crystal & space group & case & method & remark & result & experiment \\
\hline
rhombohedral BiRhMg2O6 & R3, No. 146 & neutral interstitial Mg (Mg_i), vs. pure elements, 40 atoms/cell & r2SCAN & doubtful & formation energy -3.10 eV & - \\
Mg2Cd3Te5 & Cm & In substituting for Cd (site 1 of 3), 1 in 9 & WC & - & calculated largest eigenvalue gap in the neighborhood of the Fermi level 0.945 eV; calculated occupied-unoccupied gap 0.000 eV & Cd0.6Mg0.4Te (alloy, F-43m): band gap = 2.35 eV (film, 5 K) \\
Nb2CrRu & P4/mmm & - & MACE-MPA-0 (machine-learned potential) & - & E_f -0.16 eV atom⁻¹ & - \\
ScZrRuAg & P4mm & neutral Ru vacancy, 32-atom cell & r²SCAN-L & - & DOS within ~0.4 eV of EF 0.822 states/eV per atom & - \\
Pb6Sn2Se7Te & Pm & neutral Sn interstitial, 32-atom cell, from the pure elements & GAM & doubtful: it includes the strain energy of another functional's geometry & formation energy 3.12 eV & - \\
double perovskite Cs2NaSbCl6 & Fm-3m & neutral Sb vacancy, 40-atom cell, from the pure elements & PBEsol & - & formation energy 5.14 eV & - \\
orthorhombic PbSi2Ge3 & C2221, No. 20 & - & rVV10 & - & E_f 0.17 eV atom⁻¹ & - \\
Cd6S2Se3Te & P3m1 & Mg substituting for Cd (site 3 of 6), 1 in 24 & r2SCAN & - & cell spin magnetic moment 0.000 μB; largest atomic spin magnetic moment 0.000 μB & - \\